{"formula": "3C-SiC", "case": "+1.5% (111) biaxial strain", "xc": "DFT (PBEsol)", "remark": "without LO-TO splitting", "highest phonon wavenumber at q = 0 (without LO–TO splitting) [cm^-1]": 778, "measured": "unstrained SiC (3C (zinc blende), F-43m): highest zone-centre phonon = 797.5 cm⁻¹ (292 K, FTIR reflectance)"}
{"formula": "AgYS2", "sg": "Pmm2, no. 25", "xc": "HSE06 hybrid DFT", "remark": "doubtful", "calculated minimum direct band gap [eV]": 1.821}
{"formula": "KB2BiO6", "sg": "R-3, no. 148", "case": "lattice parameters set to KB2SbO6 values", "xc": "HSE06 hybrid DFT", "calculated band gap [eV]": 3.40}
{"formula": "Cd6Se3Te2S", "sg": "P31m, no. 157", "xc": "PET-MAD-S 1.6 (machine-learned potential)", "Voigt–Reuss–Hill shear modulus [GPa]": 13.86, "Hill Young's modulus EH [GPa]": 37.73, "Γ-point frequency of the computational cell's topmost phonon branch [cm^-1]": 260.4, "mixing energy relative to Cd2SeTe and Cd2SeS in the P3m1 structure [meV per atom]": -2.417, "Poisson's ratio νH in the Hill approximation": 0.361, "isotropic aggregate VP [km s⁻¹]": 3.409}